Si4C3Ge (Cm), (010) facet, 8.0 Å thin film; PBEsol; ionization potential: 4.82 eV
HfTiGe2Si2 (C2), (100) facet, 6.6 Å thin film; PBE; mean distance to the nearest neighbour: 2.623 Å; distance between the film's outermost nuclei: 4.625 Å; shortest distance between two atoms: 2.525 Å
rhombohedral WS2, nanosheet, 3 ML; HSE06@PBE (remark: doubtful); ionization potential: 5.44 eV [measured: WS2 (R3m): ionisation energy 5.74 eV (film, 1 layer)]
brucite MgH2O2 (P-3m1), sheet, 3 layers; HSE06@PBE; ionization potential: 5.89 eV
Hf2SnGeO8 (Immm); MACE-MPA-0 (machine-learned potential); bulk modulus: 185 GPa
W2MoS6 (Cm), nanosheet, 2 ML; MACE-MPA-0+D3(BJ) (machine-learned potential); cleavage energy: 0.51 J/m2
CdSbS2Br (C2/m), Si-on-Sb substitution, doped with 25% silicon; PBEsol; lattice constant a: 12.81 Å; lattice constant b: 3.861 Å; lattice constant c: 9.533 Å; mean distance from the doped site to its 5 nearest neighbours: 2.499 Å; change in volume per atom: -1.298 %
HfGe2SiO8 (Pmmm); MACE-MPA-0 (machine-learned potential); volume: 10.1 Å³/atom